Simulation summary

AlBAs2 (R3m, rhombohedral), under an applied pressure of 15 GPa by r2SCAN (remark: without LO-TO splitting) → top zone-centre optical mode 735 cm⁻¹
Ba4Cl3FAt4 (I-42m, tetragonal) by r2SCAN+D3(BJ) (remark: without LO-TO splitting) → top zone-centre optical mode 206 cm⁻¹
Sc3Cu3SiSe8 (P-4, tetragonal), -2.4% isotropic strain within the (001) plane by HSE06 (remark: without LO-TO splitting) → top zone-centre optical mode 419 cm⁻¹
ZrPtS3Te (P3m1), -1% biaxial strain in the (0001) plane by rVV10 (remark: without LO-TO splitting) → top zone-centre optical mode 312 cm⁻¹
ZrCaP2O8 (P-3m1, trigonal) by SevenNet-0 (machine-learned potential) (remark: without LO-TO splitting) → top zone-centre optical mode 1168 cm⁻¹
Ba2NF (R-3m, rhombohedral), +2.4% isotropic strain within the (0001) plane by r2SCAN (remark: without LO-TO splitting) → top zone-centre optical mode 367 cm⁻¹
WMoPt2 (P4/mmm) by EAM (force field) (remark: without LO-TO splitting) → top zone-centre optical mode 183 cm⁻¹
NbTaMg4N6 (Cm, monoclinic) by r2SCAN (remark: without LO-TO splitting) → top zone-centre optical mode 852 cm⁻¹
InHf2N (P63/mmc, hexagonal) by PET-OMat-S (machine-learned potential) (remark: without LO-TO splitting) → top zone-centre optical mode 516 cm⁻¹
D019 Ir3Mo, under biaxial strain of +1.5% in the (0001) plane, other dimensions fixed by PBEsol (remark: without LO-TO splitting) → top zone-centre optical mode 213 cm⁻¹
In4Cu2Ni (R-3m, rhombohedral), in the NiAu2In4 lattice by HSE06 (remark: without LO-TO splitting) → top zone-centre optical mode 183 cm⁻¹
Nb2Ti2C3 (I4/mmm, tetragonal) by PET-OMat-S (machine-learned potential) (remark: without LO-TO splitting) → top zone-centre optical mode 765 cm⁻¹
Al2GaPSb2 (P3m1, trigonal), +1.2% isotropic strain within the (0001) plane by PBEsol (remark: without LO-TO splitting) → top zone-centre optical mode 415 cm⁻¹
PdMn5 (P4/mmm, tetragonal) by PBEsol (remark: doubtful; without LO-TO splitting) → top zone-centre optical mode 280 cm⁻¹
MnInAl2 (I4/mmm) by HSE06 (remark: without LO-TO splitting) → top zone-centre optical mode 235 cm⁻¹
Zn4MgS5 (R3m, rhombohedral), in the MgCd4S5 lattice by PBEsol (remark: without LO-TO splitting) → top zone-centre optical mode 307 cm⁻¹
Na2SiS3 (Cmc21, orthorhombic), in the Ag2SiS3 lattice by r2SCAN (remark: without LO-TO splitting) → top zone-centre optical mode 647 cm⁻¹
SnIn2MgO6 (R3, rhombohedral), -0.5% strain applied along the [1-100] axis by PBEsol (remark: without LO-TO splitting) → top zone-centre optical mode 613 cm⁻¹
Zn2HgBeS4 (I-42m, tetragonal) by r2SCAN (remark: without LO-TO splitting) → top zone-centre optical mode 531 cm⁻¹
InGa4PSb4 (I-4) by PBEsol (remark: without LO-TO splitting) → top zone-centre optical mode 329 cm⁻¹
Cd5Au (P-62m, hexagonal) by PBEsol (remark: without LO-TO splitting) → top zone-centre optical mode 155 cm⁻¹
HgMoO4 (C2/c), +2.4% uniaxial strain along [100] by PBEsol (remark: without LO-TO splitting) → top zone-centre optical mode 901 cm⁻¹
C3IN (P21/m, monoclinic) by r2SCAN+D3(BJ) (remark: without LO-TO splitting) → top zone-centre optical mode 2290 cm⁻¹
Hg5SeTe4 (I-4m2, tetragonal) by PBEsol (remark: without LO-TO splitting) → top zone-centre optical mode 148 cm⁻¹
V2WTiGe2 (P4mm, tetragonal) by PET-MAD-S 1.6 (machine-learned potential) (remark: without LO-TO splitting) → top zone-centre optical mode 330 cm⁻¹
LaBN2 (R-3m, rhombohedral), -1.5% isotropic strain within the (10-10) plane by r2SCAN (remark: without LO-TO splitting) → top zone-centre optical mode 1726 cm⁻¹
CaF2 (Fm-3m), started as Immm by PBEsol (remark: without LO-TO splitting) → top zone-centre optical mode 319 cm⁻¹; vs experiment: highest zone-centre phonon 320 cm⁻¹ (fluorite, Raman spectroscopy)
cubic antiperovskite Sr3GeO by SOGGA (remark: without LO-TO splitting) → top zone-centre optical mode 283 cm⁻¹
chalcopyrite silver indium telluride, under an applied pressure of 1.5 GPa by r2SCAN (remark: without LO-TO splitting) → top zone-centre optical mode 173 cm⁻¹; vs experiment: AgInTe2 (I-42d) at ambient pressure: highest zone-centre phonon 168 cm⁻¹ (far-infrared reflectivity)
BaO (barium oxide) (P42/mnm, tetragonal) by r2SCAN (remark: without LO-TO splitting) → top zone-centre optical mode 383 cm⁻¹; vs experiment: BaO (Fm-3m): highest zone-centre phonon 146 cm⁻¹ (infrared TO mode)
Co4Fe3Ge2 (P-3m1, trigonal) by r2SCAN (remark: without LO-TO splitting) → top zone-centre optical mode 286 cm⁻¹
Al8P4As3Sb (P3m1, trigonal), -0.75% strain applied along the [11-20] axis by SevenNet-0 (machine-learned potential) (remark: without LO-TO splitting) → top zone-centre optical mode 413 cm⁻¹